- LiTaO3 (R-3c): GGA-PBEsol calculated E_g^dir 3.328 eV; vs lab value: LiTaO3 (R3c): smallest direct gap = 4.9 eV (298 K)
- magnesium zinc oxide (MgZn3O4) (#25): HSE06@PBE calculated E_g^dir 3.002 eV; vs lab value: Mg0.25Zn0.75O (alloy, wurtzite, P63mc): band gap = 3.8 eV (film, 300 K, optical absorption)
- Pb3SeTe2 (#12): r²SCAN calculated E_g^dir 0.918 eV
- magnesium zinc oxide (MgZnO2) (#156), +3% biaxial strain in the (0001) plane: GW (G0W0 from PBE) calculated E_g^dir 3.348 eV; vs lab value: MgZnO2 (alloy, P63mc): band gap = 4.5 eV (film)
- lead selenite (#11), -0.8% biaxial strain in the (001) plane: DFT-LDA calculated E_g^dir 2.696 eV; vs lab value: unstrained PbSeO3 (P21/m): band gap = 3.17 eV
- cadmium zinc sulfide (CdZnS2) (#156), +4.5% biaxial strain in the (11-20) plane, other dimensions held: HSE06@PBE calculated E_g^dir 1.965 eV
- Li2PdH4 (I4/mmm), -3% biaxial strain in the (001) plane: HSE06@PBE calculated E_g^dir 3.349 eV
- AlB3N4 (Amm2), at 2 GPa: GFN1-xTB (tight binding) calculated E_g^dir 1.316 eV
- GeTiO3 (Pm-3m): TASK calculated E_g^dir 2.989 eV
- yttrium orthoaluminate (#167), started as R-3c: GW (G0W0 from PBEsol) calculated E_g^dir 7.299 eV
- lead hafnium titanium oxide (Pb3HfTi2O9) (#65), at 3 GPa: GGA-PBEsol calculated E_g^dir 2.094 eV
- YCl3 (R-3), at 1 GPa: HSE06@PBE calculated E_g^dir 6.273 eV
- STeW (#160): GGA-PBEsol calculated E_g^dir 1.651 eV
- 6H-silicon carbide: MS2 calculated E_g^dir 3.442 eV; vs lab value: SiC (cubic, F-43m): smallest direct gap = 6.0 eV (300 K)
- HfZrO4 (Pc), -3% biaxial strain in the (001) plane: GGA-PBEsol calculated E_g^dir 4.002 eV
- yttrium scandium aluminum oxide (YScAl2O6) (#164): PW91 calculated E_g^dir 4.165 eV
- Pb2ZrSnO6 (Cm), +1.2% biaxial strain in the (001) plane: HSE06@PBE calculated E_g^dir 3.659 eV
- CuAlCl4 (Cmmm), at 6 GPa: GGA-PBEsol calculated E_g^dir 1.626 eV; vs lab value: CuAlCl4 (P-42c) at ambient pressure: optical gap = 4.39 eV (powder, diffuse reflectance)
- GeS2Sn (#31): GW (G0W0 from PBE) calculated E_g^dir 1.479 eV
- BeSeTeZn (#156), -1.5% biaxial strain in the (0001) plane: PBE0@PBE calculated E_g^dir 2.849 eV
- 2H-GeSi: GGA-PBE calculated E_g^dir 0.393 eV
- B6N5P (#146), -2.4% biaxial strain in the (0001) plane: revPBE calculated E_g^dir 3.673 eV
- HfPtSe4 (C2/m), +2% biaxial strain in the (100) plane, other dimensions held: HSEsol calculated E_g^dir 1.247 eV
- Ge2Si7Sn (#160), +2.25% biaxial strain in the (0001) plane: GGA-PBE (remark: doubtful: the gap is so narrow that the bands may be crossed or inverted) calculated E_g^dir 0.106 eV